Calculated properties

Ga$_{3}$PAsSb [P3m1, #156], (11$\bar{2}$0) face, 4.1 Å thick film | PBE (remark: doubtful: it includes the strain energy of another functional's geometry) | specific surface energy: 0.41 J m-2
Bi$_{4}$Se$_{3}$Te$_{3}$ [C2/m, #12] | PET-MAD-S 1.6+D3(BJ) (machine-learned potential) | volume per atom: 31.8 Å^3/atom
1T-hafnium disulfide [P$\bar{3}$m1, #164], 2D sheet, layer count 1 | PBE+D3(BJ) | average nearest-neighbor distance ⟨d$_{NN}$⟩: 2.547 Å | height difference Δz between the highest and lowest atoms: 2.918 Å | length of lattice vector a: 3.616 Å
Cs1 F4 Sc1 [I-4m2], (100) facet, film 4.1 angstroms in thickness | optB88-vdW (remark: doubtful: it includes the strain energy of another functional's geometry) | specific surface energy: 0.20 J m-2
WTaSSe$_{3}$ [P3m1, #156], neutral tantalum vacancy, pure-element reservoirs, 24-atom supercell | PBE+D3(BJ) | ΔE$_{f}$: 3.80 eV
GaSe, sheet | r2SCAN | VBM depth below vacuum: 5.57 eV
R-niobium pentoxide [C2/m, #12], ruthenium dopant on a niobium site, 12.5% Ru-doped | PBE | total spin magnetic moment of the cell: 2.999 Bohr magnetons | max. atomic spin moment m$_{s}$: 1.724 Bohr magnetons
B33 NiZr [Cmcm, #63] | PET-OMAD-S (machine-learned potential) | volume per atom: 16.1 Å^3/atom [experimental value: volume = 16.65 Å³/atom (diffraction)]
CdHgSTe [Pmm2], Au substituting for Cd, under +2% of biaxial strain in the (001) plane ({001} on the underlying tetragonal axes), 12.5% Au | PBE | length of lattice vector a: 4.550 Å | unit-cell edge length b: 4.560 Å | lattice constant c: 6.062 Å | doped-site bond distance d$_{avg}$, averaged over the 4 nearest neighbours: 2.637 Å | lattice volume change on a per-atom basis: -0.776 %
InBiSe$_{3}$ [R3m, #160], 2D sheet, 2 layers thick | PBE+D3(BJ) (remark: doubtful) | VBM depth below vacuum: 5.99 eV
RuNi [R-3m], neutral Ru vacancy, 32-atom cell | r2SCAN | DOS near E$_{F}$ (about ±0.4 eV): 1.378 states/eV per atom
Ta (tantalum) [Im$\bar{3}$m, #229], (001) face, 9.8 Å thick film | PBEsol | specific surface energy: 2.78 J m-2 [experimental value: Ta (Im-3m): mean surface energy = 2.5 J/m² (solid at melting point)]
rock-salt YAs [Fm-3m], (001) surface, 8.7 Å film | r2SCAN | WF: 3.86 eV
LiNaSiH$_{6}$ [F$\bar{4}$3m, #216], (110) face, 10.0 Å thick film | r2SCAN | VBM depth below vacuum: 5.03 eV
PdSe2 [Pa-3], Cu substituting for Pd, 1 in 8 | MACE-MPA-0 (machine-learned potential) | energy of substitution: 0.47 eV
SnPbSTe [R3m, #160], (11$\bar{2}$0) face, 4.4 Å thick film | HSE06 | VBM depth below vacuum: 5.10 eV
EuB$_{6}$ (europium hexaboride) [Pm$\bar{3}$m, #221], (110) face, 5.8 Å thick film | r2SCAN+rVV10 | total magnetic moment per atom: 0.98 μB/atom
GaInS$_{2}$ [Pmn2$_{1}$, #31], (100) face, 7.6 Å thick film | PBEsol | conduction band minimum below the vacuum level: 4.75 eV
Zn2SSe [R3m], neutral Zn vacancy (next to 3 S and 1 Se), 28-atom cell | r2SCAN | average outward breathing displacement of the defect's nearest neighbours: -0.024 Å | maximum change in position of a host atom: 0.121 Å
Y2TaNbO8 [P2] | MACE-MPA-0 (machine-learned potential) | elastic Debye temperature θ$_{D}$: 445.3 K
Sc$_{2}$YLaO$_{6}$ [Cm, #8] | HSE06 | calculated band gap: 4.83 eV
Ga$_{4}$CdMgO$_{8}$ [R3m, #160] | MACE-MPA-0 (machine-learned potential) | elastic stiffness c44: 48.84 GPa | Γ-point frequency of the computational cell's topmost phonon branch: 724.7 cm⁻¹ | ν (Hill average): 0.339 | longitudinal sound speed in the polycrystalline material: 6.354 km/s | v$_{t}$ (polycrystal): 3.134 km/s | elastic Debye temperature θ$_{D}$: 466.5 K
Zn$_{5}$SeTe$_{4}$ [I$\bar{4}$, #82], (100) face, 4.7 Å thick film | PBEsol | conduction band minimum below the vacuum level: 3.57 eV
LiAuAsCl [Pmmn], (010) surface, 11.9 Å film | SevenNet-l3i5 (machine-learned potential) | specific surface energy: 0.30 J m-2
IrWO$_{4}$ [P2$_{1}$/c, #14], (001) face, 5.2 Å thick film | LDA | DOS near E$_{F}$ (about ±0.2 eV): 0.582 states/eV per atom
Ta2NbAl9 [C2/m], (100) surface, 8.5 Å film | LDA | average nearest-neighbor distance ⟨d$_{NN}$⟩: 2.671 Å | extent of the slab's atomic coordinates along the surface normal: 7.355 Å | shortest interatomic contact: 2.607 Å
brucite (MgH$_{2}$O$_{2}$), 2D sheet, 2 layers thick | r2SCAN+D3(BJ) | VBM depth below vacuum: 4.67 eV
NiAl (nickel monoaluminide) [R$\bar{3}$m, #166], (11$\bar{2}$0) face, 6.8 Å thick film | PBEsol | specific surface energy: 1.95 J m-2
Ga4As3P [P-43m] | HSE06@PBE | calculated band gap: 1.60 eV [experimental value: Ga4As3P (alloy, F-43m): band gap = 1.72 eV (film, photoluminescence)]
PtSSe [C2/m], neutral Se vacancy, 36-atom cell, from the pure elements | rev-vdW-DF2 (remark: doubtful: it includes the strain energy of another functional's geometry) | ΔE$_{f}$: 1.82 eV
Cu$_{4}$SbAs [P4mm, #99], phosphorus dopant on an arsenic site, site fraction 1/4 | PBE | DOS near E$_{F}$ (about ±0.4 eV): 0.316 states/eV per atom
MoSeTe [P63mc], sheet, 1 layer | rSCAN | calculated band gap: 1.40 eV